{"formula": "tetragonal PdIn₆", "sg": "P4/mmm, No. 123", "case": "point defect Ga_In (site 1 of 3), 1 in 24", "xc": "r²SCAN", "lattice constant a [Å]": 4.516, "lattice constant c [Å]": 8.323, "mean distance from the doped site to its 12 nearest neighbours [Å]": 3.284, "change in volume per atom [%]": -1.139}
{"formula": "rhombohedral In₃Se", "sg": "R3̄m, No. 166", "case": "(112̄0) surface plane, 5.9 Å film", "xc": "GGA-PBEsol", "density of states within about 0.2 eV of the Fermi level [states/eV per atom]": 0.281}
{"formula": "cubic PdNi₄S₈", "sg": "F4̄3m, No. 216", "xc": "GGA-PBEsol", "volume [Å³/atom]": 16.2}
{"formula": "rhombohedral lanthanum gallate", "case": "point defect Eu_La, 12.5% Eu", "xc": "HSE", "calculated widest gap near the Fermi level [eV]": 3.505, "calculated gap between filled and empty levels [eV]": 2.068, "net spin moment of the cell [μB]": 6, "largest spin moment on one atom [μB]": 5.920, "expt.": "undoped LaGaO3 (Pnma): band gap 4.4 eV"}